Simulation summary

- patronite vanadium tetrasulphide (C2/c, #15): DSH calculated E_gap 1.7 eV; vs experimental value: band gap 1.0 eV (approximate)
- MgRh5 (R32), at 6 GPa: HSE06 hybrid DFT calculated E_gap 0.0 eV
- SrLa2S2F4 (I4/mmm, #139), under biaxial strain of +1% in the (001) plane: HISS+SOC calculated E_gap 3.1 eV
- GeCu2O4 (C2/c, #15), +2.4% uniaxial deformation along [100]: mBEEF calculated E_gap 1.1 eV
- Ga3AlPAs3 (Pmm2, #25), under biaxial strain of +1.5% in the (001) plane: MS2 calculated E_gap 1.3 eV
- SrAg5Ga (I-4m2, #119): HSE12s calculated E_gap 0.0 eV
- PdSe2Br2Cl4 (P-1, #2), under 2 GPa pressure: TASK calculated E_gap 1.8 eV
- Hg4OTe3 (P3m1, #156): vdW-DF2 calculated E_gap 0.0 eV
- LiH4WNS4 (I-4, #82): HISS calculated E_gap 3.1 eV
- TaWGeSi3 (P4mm, #99), under biaxial strain of -1.6% in the (100) plane: rev-vdW-DF2 calculated E_gap 0.0 eV
- Rb2TeO3 (P321), +0.75% biaxial strain in the (0001) plane: HISS calculated E_gap 5.3 eV
- Li2CdI4 (Cmmm, #65): HISS+SOC calculated E_gap 3.2 eV
- kesterite-type CZGeS, under biaxial strain of -1.5% in the (110) plane: GLLB-SC calculated E_gap 2.0 eV; vs experimental value: unstrained Cu2ZnGeS4 (I-4): band gap 2.25 eV (single crystal, spectroscopic ellipsometry at room temperature)
- AuGaI4 (I-4, #82): evGW0@r2SCAN calculated E_gap 3.6 eV
- Sr2CdSe3 (Immm, #71): GW (G0W0@r2SCAN) calculated E_gap 2.6 eV
- WRu2In (P4/mmm, #123): HSE06 hybrid DFT calculated E_gap 0.0 eV